First-principles data

We ran DFT-r2SCAN on hexagonal NiWP (P-62m) and found that its bulk elastic modulus is 272 GPa.

We ran r2SCAN+rVV10 on Ag2Te (P212121) and found that its bulk elastic modulus is 63 GPa. In experiments on Ag2Te (monoclinic beta-Ag2Te, P21/c), the bulk modulus is 66.48 GPa (powder, 300 K, high-pressure XRD).

When hexagonal IrLi2 (P63/mmc) is calculated with DFT-r2SCAN, the bulk elastic modulus is 76 GPa.

We ran DFT-r2SCAN on hexagonal AlBaBO4 (P63) and found that its bulk elastic modulus is 119 GPa.

When rhombohedral Nb2Hf2ScN4 (R-3m) is calculated with DFT-r2SCAN, the bulk elastic modulus is 251 GPa.

We ran DFT-r2SCAN on cubic AlCu4Sc (F-43m) and found that its bulk elastic modulus is 135 GPa.

We ran r2SCAN+rVV10 on cubic PtAcSb (P213) and found that its bulk elastic modulus is 82 GPa.

When Be3P2 (P-4m2) is calculated with DFT-r2SCAN, the bulk elastic modulus is 97 GPa.